potassium tin telluride (K2SnTe3) [Cmce, #64], -2.25% (010) biaxial strain, out-of-plane dimension fixed by PBE+D3 -> strain-induced change in total energy 5.051 meV per atom, mean biaxial stress (tension positive) -1.055 GPa
ordered Mg0.625Zn0.375O [R3m, #160], -2.25% (0001) biaxial strain, out-of-plane dimension fixed by PBEsol -> average nearest-neighbor distance 2.078 Å, distance from magnesium to the closest atom in its first coordination shell 2.064 Å, largest Mg–ligand distance in the first coordination shell 2.080 Å
ordered Sn0.5Si0.5O2 [C2, #5], uniaxial strain ∥ [010]: +1.5% by PBE -> CBM effective mass 0.64 mₑ
In3GaSe3S, sheet, -0.75% biaxial strain in its plane by HSE06 -> calculated band gap Eg 2.41 eV
Ru4GeSi [P-6m2] by PET-OMat-S (machine-learned potential) -> V/N 13.8 Å^3/atom
silver aluminum sulfide (AgAlS2) [P3m1, #156], uniaxial strain ∥ [1-100]: -1% by r2SCAN -> mh* (harmonic average over directions) 0.766 mₑ, strain-induced change in total energy 0.649 meV per atom, applied uniaxial stress (σ > 0 for tension) -1.176 GPa
intermetallic PdNi2 [Immm, #71] by AM05 -> magnetization M 0.58 Bohr magnetons per atom
MgCl2 [P42/mnm], +2% biaxial strain in the (001) plane by PBE -> CBM effective mass 0.38 mₑ
SrAl2ZrO6 [R32] by LAK -> calculated band gap Eg 4.03 eV
delta′-niobium nitride by PBE -> density of states N(E) averaged over approximately EF ± 0.2 eV 0.205 states/eV per atom, ⟨vF⟩ 4.467 10⁵ m/s
Ta2K2P3Cl3 [Amm2, #38] by PBE -> crystal density 4.560 g/cm^3, average nearest-neighbor distance 2.652 Å, a-axis length 8.785 Å, lattice constant b 3.325 Å, lattice parameter c 15.94 Å, average K-site bond length (4 nearest neighbors) 3.168 Å
ordered Si0.5Ge0.5 [Ama2, #40], uniaxial strain ∥ [010]: -2% by MACE-MPA-0 (machine-learned potential) (remark: without LO-TO splitting) -> highest Γ-point phonon frequency 404 cm^-1; vs lab value: Si0.5Ge0.5 (diamond-type random alloy, Fd-3m): highest zone-centre phonon = 490 cm⁻¹ (film, 300 K, Raman scattering)
ordered BaHf0.25Zr0.25Ti0.5O3 [Amm2, #38], +2% (100) biaxial strain, out-of-plane dimension fixed by r2SCAN -> CBM effective mass 0.88 mₑ
SnHfS2Se2 [P2/m, #10], (100) plane strained biaxially by -1.5% by PBE+D3(BJ) -> strain-induced change in total energy 3.430 meV per atom, mean biaxial stress (tension positive) -1.633 GPa
zirconium molybdenum carbide (ZrMoC2) [P4/mmm, #123], uniaxial strain ∥ [001]: +1.5% by PBEsol -> average lateral strain -0.242 %
rock salt lead telluride, (001) plane strained biaxially by +0.5% by GW (G0W0@PBEsol) -> calculated minimum direct energy gap 1.070 eV; vs lab value: unstrained PbTe (rocksalt, Fm-3m): smallest direct gap = 0.32 eV (300 K, direct)
Sr3ZrTi2O9 [Cmmm], -0.75% biaxial strain in the (001) plane by LDA -> strain-induced change in total energy 2.051 meV per atom, mean biaxial stress (tension positive) -3.293 GPa
AlTi6SiC4 [P-6m2, #187], (0001) plane strained biaxially by +2% by PBEsol -> V/N 12.4 Å^3/atom
ordered PdGe0.25Si0.75 [R3, #146] by PET-OMat-S (machine-learned potential) -> V/N 15.0 Å^3/atom
Hf3TiO8 [P-43m] by r2SCAN -> V/N 10.6 Å^3/atom
ordered InP0.5Sb0.5 [P3m1, #156] by PBE -> E_f -0.11 eV atom⁻¹
intermetallic Co2FeAl [Cmcm, #63] by PBEsol -> crystal density 7.471 g/cm^3, average nearest-neighbor distance 2.420 Å, a-axis length 5.606 Å, lattice constant b 11.29 Å, lattice parameter c 5.638 Å
ordered HfSn0.5Ge0.5O4 [Cmm2, #35] by MACE-MPA-0 (machine-learned potential) -> E_f -2.70 eV atom⁻¹
ordered CoGe0.25Si0.75 [R3, #146], (10-10) plane strained biaxially by -2.4% by GFN1-xTB (tight binding) -> V/N 11.3 Å^3/atom